| compound | symmetry | case | theory | remark | result | expt. |
|---|---|---|---|---|---|---|
| CaNi$_{2}$As$_{2}$ | I4/mmm, No. 139 | - | PBE | - | calculated energy gap 0.0 eV | band gap = 0 eV (a metal, no gap) |
| InVC$_{2}$ (11$\bar{2}$0) surface | R3m, No. 160 | 6.8 Å thick film | revPBE | - | CBM depth below vacuum 3.7 eV | - |
| GaSc$_{2}$AlO$_{6}$ | R3, No. 146 | - | SevenNet-0 (machine-learned potential) | - | bulk elastic modulus 178 GPa | - |
| PbZrS3 | Pnma | (010) surface, 7.4 Å film | PBEsol | doubtful: it includes the strain energy of another functional's geometry | surface energy σ 0.6 J/m² | - |
| WMo3Se2Te6 | P3m1 | Sb substituting for Te (site 4 of 6), 1 in 18 | rev-vdW-DF2 | - | substitutional energy 1.1 eV | - |
| ordered WS$_{1.5}$Se$_{0.5}$ | Cm, No. 8 | - | LDA | - | calculated energy gap 0.9 eV | - |
| Hf$_{2}$Ta$_{2}$VC$_{5}$ | R3m, No. 160 | - | r2SCAN | - | electronic DOS in a window of about ±0.4 eV centered on the Fermi energy 0.303 states/eV per atom | - |
| Ni2GeSi | Pmc21 | (010) surface, 5.7 Å film | PBE | - | electronic DOS in a window of about ±0.2 eV centered on the Fermi energy 0.653 states/eV per atom | - |
| PbAs$_{2}$Se$_{2}$Te$_{2}$ | R$\bar{3}$m, No. 166 | sheet, 1L | r²SCAN+rVV10 | - | ionization energy 5.3 eV | - |
| Sn$_{3}$Ge$_{2}$Si (11$\bar{2}$0) surface | P3m1, No. 156 | hydrogen-terminated film, 8.6 Å thick | PBE | - | surface formation energy with respect to the bulk and H$_{2}$ molecules 0.243 J/m² | - |
| HfZrSe2Te2 | P2/m | S substituting for Te, 1 in 8 | LDA | - | electronic DOS in a window of about ±0.4 eV centered on the Fermi energy 0.209 states/eV per atom | - |
| HfTa$_{2}$NbC$_{4}$ | Cmmm, No. 65 | - | r2SCAN | - | lattice parameter along the a axis 6.376 angstrom; cell length b 9.017 angstrom; cell length c 3.184 angstrom | - |